Calculations on Ga2AlN2P (space group P3m1) (at 10 GPa) with M06-SX yield a theoretical band gap of 0.0 eV.
Calculations on TaNbAsP (space group Cm, No. 8) with SevenNet-0 (machine-learned potential) yield a formation energy of -0.7 eV per atom.
Calculations on Hf₃Ti₃GeSi₂ (space group P6̄2m, No. 189) with PET-OMat-S (machine-learned potential) yield an elastic constant C44 of 94.17 GPa, a Poisson's ratio (Hill average) of 0.277, a longitudinal speed of sound in a polycrystal of 5.203 km/s, a transverse speed of sound in a polycrystal of 2.891 km/s and an elastic Debye temperature of 369.5 K.
Calculations on Ga₂Al₂BAs₅ (space group P1, No. 1) (P1 chemical order, 63% hetero-pairs) with DFT-HSE06 yield a density of 4.623 g/cm³, a mean distance to the nearest neighbour of 2.308 Å, a lattice constant a of 6.718 Å, a lattice constant b of 7.732 Å and a lattice constant c of 8.770 Å.
With DFT-HSE06, we obtain for MgZn₂O₃ (space group P3̄m1, No. 164) ((0001) plane strained biaxially by +1.6%) a theoretical band gap of 3.2 eV. Experiment gives MgZn2O3 (alloy, P63mc) a band gap of 3.99 eV (film, optical transmission).
Calculations on Y₂Si₂O₇ (space group Fd3̄m, No. 227) with DFT-PBEsol yield a theoretical smallest direct gap of 5.056 eV.
With TM, we obtain for CuNi (space group Pmma, No. 51) a density of states within about 0.2 eV of the Fermi level of 1.173 states/eV per atom.
With DFT-PBEsol, we obtain for Hg3STe2 (space group C2) (C2 order with 48% unlike pairs) (remark: doubtful: a label or description may not fit the structure that was computed) an energy relative to the C2 order with 38% unlike pairs of 9.167 meV/atom.